compound & space group & system & theory & remark & result & expt. \\
\hline
monoclinic Zn₂Hg₃Se₅ & No. 8 & neutral Zn-site vacancy (site 1 of 2), 30 atoms per supercell, pure elements as reference & r2SCAN+SOC & doubtful: it includes the strain energy of another functional's geometry & formation energy 3.0 eV & - \\
TaNb2Ge6 & C222 & (001) surface, 20.2 Å film & DFT (r2SCAN) & - & density of states within about 0.2 eV of the Fermi level 0.522 states/eV per atom & - \\
cubic lithium orthotantalate (Li₃TaO₄) & No. 217 & - & hybrid DFT (HSE06) & - & calculated widest gap near the Fermi level 6.039 eV; calculated gap between filled and empty levels 6.039 eV & Li3TaO4 (alloy, Fm-3m): band gap 4.65 eV \\
Ir2Rh7 & P-31m & - & PET-OMat-S (machine-learned potential) & - & lowest optical phonon at the zone centre (negative if imaginary) 101.0 cm⁻¹ & - \\
trigonal Zr₂N₂Te & No. 164 & neutral N-site vacancy, 30 atoms per supercell, pure elements as reference & DFT (r2SCAN) & - & formation energy 3.2 eV & - \\
monoclinic AuRbCsP & No. 11 & - & DFT (LDA) & - & calculated widest gap near the Fermi level 0.718 eV; calculated gap between filled and empty levels 0.718 eV & - \\
monoclinic Ni₂PtFe₆(001) slab & No. 12 & film 10.5 angstroms in thickness & hybrid DFT (HSE06) & - & work function 4.1 eV & - \\
trigonal Na₂H₆PtO₆ & No. 147 & two-dimensional (2D) nanosheet, 1 layer thick & TASK & - & calculated band gap 4.0 eV & - \\
orthorhombic AuV₅ & No. 65 & Ag substituting for Au, 1 in every 4 substituted & PET-OMat-S (machine-learned potential) & - & substitution energy 1.1 eV & - \\
Sn2SSe3 & P1 & As substituting for Se (site 5 of 6), 1 in 12 & HSE06+D3(BJ) & doubtful & calculated widest gap near the Fermi level 0.667 eV & - \\
orthorhombic Pd₂Mg(001) slab & No. 62 & film 4.1 angstroms in thickness & MGGAC & - & work function 4.1 eV & - \\
orthorhombic BiSnAu₂ & No. 59 & - & DFT (r2SCAN) & - & volume 24 Å³ per atom & - \\